HSE run on MgCdO2 (I-42d), at 12 GPa finished: computed band gap = 2.97 eV
HSE run on Zr2PdBi3 (#115) finished: computed band gap = 0.00 eV
HSE run on Cs2SeF2Cl4 (#139) finished: computed band gap = 3.39 eV
HSE run on TlO (#139), lattice fixed to that of InO finished: computed band gap = 0.18 eV
DD-r2SCANH run on HgHfF6 (#148) finished: computed band gap = 9.12 eV
HSE run on Li2PbGeS4 (I-42m), +2.4% uniaxial strain along [001], other dimensions held finished: computed band gap = 3.00 eV; vs lab value: unstrained Li2PbGeS4 (I-42m): band gap 2.41 eV
HSE run on Zr2NbSb (#40) finished: computed band gap = 0.00 eV
HISS+SOC run on GaAl2BP4 (P3m1) finished: computed band gap = 1.93 eV
evGW@r2SCAN run on AgGaPH (#156), lattice fixed to that of KGaPH finished: computed band gap = 1.48 eV
HSEsol run on Cr3Si (#223) finished: computed band gap = 0.00 eV; vs lab value: band gap 0 eV (A15, metallic, no gap)
PBEsol+DMFT run on RbVCl3 (#194) (remark: not the ground state; doubtful: the result may owe much to the strain of another method's geometry) finished: computed band gap = 2.33 eV
AM05 run on InAl4P3N2 (R3m) finished: computed band gap = 0.00 eV
HSE run on Zr4CN3 (#10) finished: computed band gap = 0.00 eV
GGA-PBEsol run on As2Ga2AlSb5 (#160) finished: computed band gap = 0.00 eV
HSE run on HfNb5Pd2 (#71), +2% (100) biaxial strain finished: computed band gap = 0.00 eV
HSE run on ordered Zn0.25Cd0.5Hg0.25S0.75Se0.25 (#6) finished: computed band gap = 1.39 eV
HSE run on GeH (#164), lattice fixed to that of SiH finished: computed band gap = 2.36 eV
HSE12s run on La2NiPd (#123) finished: computed band gap = 0.00 eV
HSE06+D3(BJ) run on ordered W0.75Mo0.25S0.75Se1.25 (#156) finished: computed band gap = 1.12 eV
QSGW run on SrCd2TeO6 (#148) finished: computed band gap = 4.52 eV
GGA-PBEsol run on WPd2Ag (P4/mmm), +0.75% biaxial strain in the (001) plane finished: computed band gap = 0.00 eV
LAK run on RbHgBiCl6 (P312) finished: computed band gap = 3.52 eV
HISS run on Sr2FeO3 (#71) (remark: doubtful) finished: computed band gap = 2.32 eV
HSE run on VTe2 (#164) finished: computed band gap = 0.00 eV